First-principles data

With rev-vdW-DF2, we obtain for CdBi2Sb2Te7 (P3m1, trigonal) an average volume per atom of 32.7 Å³/atom. Calculations on Ga2AlN3 (C2/c, monoclinic) with DFT (PBEsol) yield an average volume per atom of 9.0 Å³/atom. As measured, CsSbF6 (R-3) has a volume of 18.62 Å³/atom (diffraction). Calculations on CsSbF6 (R-3) with DFT (PBEsol) yield an average volume per atom of 18.3 Å³/atom. With DFT (PBEsol), we obtain for Fe3NiP4 (Pm) (-1.5% uniaxial strain along [100]) an average volume per atom of 11.1 Å³/atom. Calculations on NiCu2AuSn2 (I4mm, tetragonal) with DFT (PBEsol) yield an average volume per atom of 16.1 Å³/atom. With WC, we obtain for In2SbAs (P-4m2) an average volume per atom of 31.9 Å³/atom. With DFT (PBEsol), we obtain for La3ScO6 (Cm, monoclinic) an average volume per atom of 15.3 Å³/atom. Calculations on Pb3Sn (P-4m2) with PET-MAD-S 1.6 (machine-learned potential) yield an average volume per atom of 39.8 Å³/atom. When CuInO2 (R-3m) is measured, the volume is 13.60 Å³/atom (diffraction). With PET-OMat-S (machine-learned potential), we obtain for 2H-CuInO2 (P63/mmc) an average volume per atom of 14.2 Å³/atom. With PBE+D3(BJ), we obtain for MgCdZnO3 (P3m1, trigonal) (+1.5% uniaxial strain along [1-100]) an average volume per atom of 11.0 Å³/atom. With DFT (PBE), we obtain for Sn3SiO8 (Cmmm) (+3% biaxial strain in the (100) plane) an average volume per atom of 11.8 Å³/atom. With DFT (PBEsol), we obtain for CrNbN2 (R-3m, rhombohedral) an average volume per atom of 9.4 Å³/atom. Calculations on KLaZr2O6 (Imm2, orthorhombic) with SevenNet-l3i5 (machine-learned potential) yield an average volume per atom of 14.4 Å³/atom. With SevenNet-0 (machine-learned potential), we obtain for MoMnZnAl9 (P-6m2, hexagonal) an average volume per atom of 15.7 Å³/atom. Calculations on Ag4CoO3 (Cc) with PBE+U yield an average volume per atom of 15.1 Å³/atom. Calculations on CdMgSSe (R3m) with DFT (PBEsol) yield an average volume per atom of 25.3 Å³/atom. With MACE-MPA-0 (machine-learned potential), we obtain for ordered GaP0.25As0.25Sb0.5 (Cm, monoclinic) (-1% biaxial strain in the (001) plane) an average volume per atom of 25.4 Å³/atom. Calculations on Ta2V2TiC5 (I4/mmm, tetragonal) with DFT (PBEsol) yield an average volume per atom of 10.0 Å³/atom. Calculations on Sr2TaSnO6 (Fm-3m, cubic) with DFT (PBE) yield an average volume per atom of 14.7 Å³/atom. Calculations on GaB2As2P (Amm2, orthorhombic) with r2SCAN+rVV10 yield an average volume per atom of 20.0 Å³/atom. Calculations on CoPt2Cu (R-3m, rhombohedral) with DFT (PBEsol) yield an average volume per atom of 13.2 Å³/atom. Experimentally, unstrained Si (Ia-3) has a volume of 18.26 Å³/atom (diffraction). With EDIP (force field), we obtain for Si (Ia-3) (+3% biaxial strain in the (001) plane) an average volume per atom of 18.8 Å³/atom. Calculations on ordered Sc0.5Al0.5N (P-3m1, trigonal) with MACE-MPA-0 (machine-learned potential) yield an average volume per atom of 10.0 Å³/atom. With DFT (PBE), we obtain for CsAu2Br3 (Cmcm) an average volume per atom of 36.3 Å³/atom. Calculations on SrPbTi2O6 (I-42m, tetragonal) (at 16 GPa) with MACE-MPA-0 (machine-learned potential) yield an average volume per atom of 11.5 Å³/atom. In experiments on unstrained SnS (Pnma), the volume is 24.19 Å³/atom (diffraction). With DFT (PBEsol), we obtain for SnS (Pnma, orthorhombic) (-1% uniaxial strain along [001]) an average volume per atom of 23.3 Å³/atom. With PBE+D3(BJ), we obtain for SiCO4 (Cmmm, orthorhombic) an average volume per atom of 7.8 Å³/atom. Calculations on Li7Mg (P-6m2, hexagonal) with DFT-LDA (remark: doubtful: the k-mesh, or the interpolation on it, may be too coarse) yield an average volume per atom of 18.8 Å³/atom. With PET-OMat-S (machine-learned potential), we obtain for ordered Ge0.125Si0.875 (R3m, rhombohedral) (-0.8% biaxial strain in the (0001) plane) an average volume per atom of 20.5 Å³/atom. With PET-MAD-S 1.6 (machine-learned potential), we obtain for Hf3C2 (P6_3/mmc, hexagonal) an average volume per atom of 15.3 Å³/atom. When NaNbO3 (Pbcm) at ambient pressure is measured, the volume is 11.88 Å³/atom (diffraction). With DFT-LDA, we obtain for NaNbO3 (P4/mbm, tetragonal) (at 8 GPa) an average volume per atom of 10.9 Å³/atom. With PET-MAD-S 1.6 (machine-learned potential), we obtain for HfSi2C2Sn (P3m1, trigonal) an average volume per atom of 15.0 Å³/atom.